DFT results

PBE run on Sn₂ReS₆ (#164) (remark: doubtful: it includes the strain energy of another functional's geometry) finished: enthalpy of formation = -0.22 eV/atom
r2SCAN run on M'-TaLuO₄ finished: mass per unit volume = 9.719 g cm⁻³, average nearest-neighbor distance = 1.972 Å, a = 5.068 Å, lattice parameter b = 5.423 Å, c lattice constant = 5.251 Å, conventional unit cell angle β = 96.13 °; vs measured: a = 5.237, b = 5.424, c = 5.058 Å (M'-type fergusonite, P2/a, ceramic, P2/a setting, powder XRD, on the paper's own axes); TaLuO4 (phase not stated): density = 9.75 g/cm³
PET-MAD-S 1.6 (machine-learned potential) run on In₄AsN₃ (#215), uniaxially strained by +2.25% along [111] finished: volume per atom = 18.5 Å³ per atom
PBE run on PbHg3Se2Te2 (R3m), on the lattice of PbCd3Se2Te2 finished: DOS within ~0.2 eV of EF = 0.376 states/eV per atom
PBE+D3(BJ) run on PbGa4Te7 (P-3m1) finished: volume per atom = 26.9 Å³ per atom
PBEsol run on TiRbSSe (#25), constrained to the KTiSSe lattice finished: net magnetization = 0.25 μ_B/atom
PBEsol run on PbSnSTe (#160) finished: mass per unit volume = 6.434 g cm⁻³, average nearest-neighbor distance = 2.782 Å, a = 5.192 Å, c lattice constant = 16.11 Å, ⟨d⟩ from the Sn site to its 4 NNs = 2.891 Å
SevenNet-l3i5 (machine-learned potential) run on Ge₄SnS₃Te₂ (#107) finished: enthalpy of formation = -0.17 eV/atom
HSE06 run on MgZrTa2O8 (P2) finished: computed band gap = 5.50 eV
PBE+D3(BJ) run on VReS₂Se₂ (#156), at a pressure of 1.5 GPa finished: volume per atom = 17.0 Å³ per atom
PET-OMat-S (machine-learned potential) run on Al₃Cu₂Ni (#123) finished: volume per atom = 12.8 Å³ per atom
PBEsol run on Ti₃ZrSi₄ (#6), +0.75% (001) biaxial strain finished: DOS within ~0.2 eV of EF = 0.303 states/eV per atom, energy relative to the unstrained structure = 1.399 meV/atom, mean in-plane stress (negative in compression) = 2.116 GPa
r2SCAN run on Ru, -3.6% (112̄0) biaxial strain finished: DOS within ~0.2 eV of EF = 0.738 states/eV per atom, mean Fermi velocity ⟨vF⟩ = 6.953 10⁵ m/s, energy relative to the unstrained structure = 85.24 meV/atom, mean in-plane stress (negative in compression) = -28.36 GPa
GW (G0W0 from PBE) run on Sn₂Ge₂SeTe₃ (#6) finished: computed band gap = 0.30 eV
PBEsol run on PdIn2Zn (Pmm2) finished: volume per atom = 18.3 Å³ per atom
GFN1-xTB (tight binding) run on In₆P₅As (#8), uniaxially strained by -2% along [001] finished: energy relative to the unstrained structure = 2.184 meV/atom, uniaxial tensile stress (negative in compression) = -1.306 GPa